[PBE] SnSi2O6 (C222, orthorhombic) (remark: doubtful): hole mass (harmonic mean over directions) = 1.988 m_e
[rev-vdW-DF2] ordered CdSe0.5Te0.5 (C2/m, monoclinic): density of states within about 0.2 eV of the Fermi level = 0.236 states/eV per atom
[WC] ScCu2InO4 (P-3m1): calculated smallest direct gap = 0.987 eV
[PET-MAD-S 1.6 (machine-learned potential)] ordered Hf2Al0.5Ga0.5 (P4/mcc, tetragonal): shear modulus (Hill average) = 56.06 GPa, Young's modulus (Hill average) = 140.2 GPa, highest zone-centre vibration of the computed cell = 387.8 cm⁻¹, energy relative to the I422 order = 4.634 meV/atom
[r²SCAN+D3(BJ)] Na2O (Fm-3m, cubic), +1.5% shear deformation between [001] and [110]: calculated smallest direct gap = 2.775 eV
[LDA+U] Pb2ZrTiO6 (I4/m, tetragonal): lowest optical phonon at the zone centre (negative if imaginary) = -58.95 cm⁻¹
[PBEsol] Ti2Ta2NbIr5 (P4/mmm, tetragonal): density of states within about 0.2 eV of the Fermi level = 0.780 states/eV per atom
[LDA] ordered TiGa0.5Al0.5 (Cmmm, orthorhombic): formation energy = -0.5 eV per atom
[WC] Pb3HfNb2O9 (Cmmm, orthorhombic), biaxially strained by -1% in the (100) plane: volume = 13 Å³ per atom
[PBE] Mo4Mn2Ru7 (R-3m, rhombohedral): lattice constant a = 5.084 Å, lattice constant c = 26.31 Å
[Buckingham (force field)] rutile TiO2 (P42/mnm, tetragonal), biaxially strained by -1% in the (001) plane (remark: without LO-TO splitting): highest zone-center phonon = 900 cm⁻¹; vs observed: unstrained TiO2 (P42/mnm): highest zone-centre phonon 828 cm⁻¹ (300 K, polarised Raman)
[PBEsol] BaSrHf2O6 (Fm-3m): shear modulus (Hill average) = 107.6 GPa, Young's modulus (Hill average) = 268.3 GPa, elastic constant C11 = 364.9 GPa, elastic constant C12 = 81.88 GPa, elastic constant C44 = 89.51 GPa
[PBE+D3(BJ)] In2GaBi3 (C222, orthorhombic), biaxially strained by -0.8% in the (100) plane: density of states within about 0.4 eV of the Fermi level = 0.365 states/eV per atom
[HSE06@PBE] CsSrBr3 (Pm-3m, cubic), using the CsCaBr3 cell parameters: calculated smallest direct gap = 5.857 eV
[rev-vdW-DF2] ordered W0.5Mo0.5O3 (P21/m, monoclinic), +2.25% biaxial strain in (001), no Poisson relaxation: calculated smallest direct gap = 2.365 eV
[PBEsol] Sc4TiN4P (Cm, monoclinic), biaxially strained by -3% in the (100) plane (remark: doubtful): energy relative to the unstrained cell = 27.69 meV/atom
[PET-MAD-S 1.6 (machine-learned potential)] β-Ti3Au (Pm-3n, cubic), biaxially strained by +2% in the (001) plane: energy relative to the unstrained cell = 10.94 meV/atom, mean in-plane stress, positive in tension = 5.159 GPa
[PBE] MnCoNi6 (P4/mmm), -1.5% uniaxial strain along [001], other dimensions held: magnetic moment = 1.1 μB per atom
[revPBE] ScGa2AlN4 (P-42m, tetragonal): lowest optical phonon at the zone centre (negative if imaginary) = 179.9 cm⁻¹
[PBE] Co3Al (Immm, orthorhombic): density of states within about 0.2 eV of the Fermi level = 0.974 states/eV per atom, mean Fermi velocity = 2.839 10⁵ m/s, spin polarisation near the Fermi level = -59.36 %, largest spin moment on one atom = 1.604 μB
[LDA+SOC] SC16 AlAs: calculated band gap = 0.2 eV; vs observed: AlAs (zinc blende, F-43m): band gap 2.2 eV (300 K)
[rev-vdW-DF2] GaBNP (P3m1, trigonal): volume = 13 Å³ per atom
[r²SCAN+rVV10] SrCd2P2 (P-3m1): calculated smallest direct gap = 1.316 eV; vs observed: band gap 1.29 eV (a direct gap, at 298 K, by photoluminescence, on a powder)
[PBE] Ir3Ni3Cd8 (C2/m, monoclinic), biaxially strained by +1.6% in the (010) plane: volume = 18 Å³ per atom